Simulation summary

Crystal & Space group & Case & Functional & Result & experimental value \\
\hline
ScPd2Ga & Fm-3m, No. 225 & - & MS2 & density of states within about 0.2 eV of the Fermi energy 0.469 states/eV per atom; average electron speed at the Fermi level 6.496 10⁵ m/s & - \\
rock-salt NbC & Fm-3m & at 4 GPa & PBEsol & density of states within about 0.2 eV of the Fermi energy 0.355 states/eV per atom; average electron speed at the Fermi level 8.285 10⁵ m/s; Voigt–Reuss–Hill shear modulus 229.5 GPa; E_Hill 561.5 GPa; c11 760.1 GPa; c12 127.8 GPa & NbC (Fm-3m) at ambient pressure: shear modulus = 198 GPa (room-temperature experiment of Brown et al. 1966), Young's modulus = 429 GPa (polycrystal, 300 K, nanoindentation); NbC (rock salt, Fm-3m) at ambient pressure: C11 = 620 GPa (single crystal), C12 = 200 GPa (single crystal) \\
PtRhCu2 & I-4m2, No. 119 & on the lattice of PtAgCu2 & revPBE & density of states within about 0.2 eV of the Fermi energy 1.157 states/eV per atom; average electron speed at the Fermi level 1.987 10⁵ m/s; spin polarization P close to the Fermi level -20.73 %; maximum local spin moment 0.502 μB & - \\
Ge2SiC & P-4m2, No. 115 & -1% uniaxial strain along [001] & PBE & density of states within about 0.2 eV of the Fermi energy 0.053 states/eV per atom & - \\
Ni3Pb2Se2 & R-3m & on the lattice of Ni3Pb2S2 & PBEsol & density of states within about 0.2 eV of the Fermi energy 0.610 states/eV per atom & - \\
shandite Rh3Sn2S2 & R-3m & - & PBE & density of states within about 0.2 eV of the Fermi energy 0.613 states/eV per atom & - \\
L10 AuCu & P4/mmm & - & PBEsol & density of states within about 0.2 eV of the Fermi energy 0.305 states/eV per atom; average electron speed at the Fermi level 10.80 10⁵ m/s; direction-averaged Drude plasma frequency 8.298 eV; bare in-plane plasma frequency ωp,ab 8.239 eV; intraband plasma frequency ωp (E ∥ c) 8.415 eV; direction-averaged resistivity scaling figure of merit (ρ0λ) 8.068 10⁻¹⁶ Ω m² & - \\
Zr2AlN & P63/mmc, No. 194 & - & PBEsol & density of states within about 0.2 eV of the Fermi energy 0.377 states/eV per atom & - \\
TiNbN2 & P-6m2, No. 187 & - & PBEsol & density of states within about 0.2 eV of the Fermi energy 0.616 states/eV per atom; average electron speed at the Fermi level 2.440 10⁵ m/s; Voigt–Reuss–Hill shear modulus 187.6 GPa; E_Hill 466.5 GPa; c11 555.8 GPa; c12 186.9 GPa & - \\
LuCu2Si2 & I4/mmm, No. 139 & on the lattice of CaCu2Si2 & PBE & density of states within about 0.2 eV of the Fermi energy 0.251 states/eV per atom & - \\
VNbCB & P3m1, No. 156 & on the lattice of VNbCN & PBEsol & density of states within about 0.2 eV of the Fermi energy 0.505 states/eV per atom; average electron speed at the Fermi level 4.085 10⁵ m/s; direction-averaged Drude plasma frequency 4.992 eV; bare in-plane plasma frequency ωp,ab 5.200 eV; intraband plasma frequency ωp (E ∥ c) 4.545 eV; direction-averaged resistivity scaling figure of merit (ρ0λ) 8.839 10⁻¹⁶ Ω m² & - \\
RhCu & P3m1, No. 156 & - & r2SCAN & density of states within about 0.2 eV of the Fermi energy 1.022 states/eV per atom; average electron speed at the Fermi level 3.521 10⁵ m/s; direction-averaged Drude plasma frequency 5.992 eV; bare in-plane plasma frequency ωp,ab 6.374 eV; intraband plasma frequency ωp (E ∥ c) 5.145 eV; direction-averaged resistivity scaling figure of merit (ρ0λ) 7.349 10⁻¹⁶ Ω m² & - \\
Ti2NbCN2 & I4/mmm, No. 139 & on the lattice of Ti2HfCN2 & PBE & density of states within about 0.2 eV of the Fermi energy 0.369 states/eV per atom & - \\
D022 TiAl3 & I4/mmm & +2% uniaxial strain along [110] & PBE & density of states within about 0.2 eV of the Fermi energy 0.477 states/eV per atom; average electron speed at the Fermi level 4.338 10⁵ m/s; strain energy Es 4.438 meV per atom; uniaxial tensile stress (negative in compression) 4.707 GPa & - \\
TiH2 & I4/mmm, No. 139 & on the lattice of ZrH2 & LDA & density of states within about 0.2 eV of the Fermi energy 0.395 states/eV per atom; average electron speed at the Fermi level 2.333 10⁵ m/s & - \\
HfNbC & R3m, No. 160 & - & PBE & density of states within about 0.2 eV of the Fermi energy 0.658 states/eV per atom; average electron speed at the Fermi level 3.833 10⁵ m/s & - \\
NbTaMo2 & Fm-3m & - & LAK & density of states within about 0.2 eV of the Fermi energy 0.670 states/eV per atom; average electron speed at the Fermi level 6.940 10⁵ m/s & - \\
CaZn2Sb2 & P-3m1, No. 164 & at 0.5 GPa & PBEsol & density of states within about 0.2 eV of the Fermi energy 0.047 states/eV per atom & - \\
NaAlSi & P4/nmm, No. 129 & -1% biaxial strain in the (001) plane & PBE & density of states within about 0.2 eV of the Fermi energy 0.144 states/eV per atom & - \\
hexagonal ReB2 & - & - & PBEsol & density of states within about 0.2 eV of the Fermi energy 0.210 states/eV per atom; direction-averaged Drude plasma frequency 6.132 eV; bare in-plane plasma frequency ωp,ab 4.560 eV; intraband plasma frequency ωp (E ∥ c) 8.439 eV; direction-averaged resistivity scaling figure of merit (ρ0λ) 10.81 10⁻¹⁶ Ω m²; resistivity–mean free path product in the basal plane 17.31 10⁻¹⁶ Ω m² & - \\
Be & P63/mmc, No. 194 & -1.2% uniaxial strain along [0001] & PBE+D3(BJ) & density of states within about 0.2 eV of the Fermi energy 0.050 states/eV per atom & - \\
Rb2WCl6 & Fm-3m, No. 225 & on the lattice of Cs2WCl6 & PBEsol & density of states within about 0.2 eV of the Fermi energy 1.322 states/eV per atom & - \\
HfCo2Si2 & I4/mmm, No. 139 & - & PBEsol & density of states within about 0.2 eV of the Fermi energy 0.509 states/eV per atom; Voigt–Reuss–Hill shear modulus 114.4 GPa; E_Hill 289.9 GPa; c11 327.2 GPa; c12 141.0 GPa; c13 142.8 GPa & - \\
Cd3SnSe4 & P4/mmm, No. 123 & - & PBE+SOC & density of states within about 0.2 eV of the Fermi energy 0.157 states/eV per atom & - \\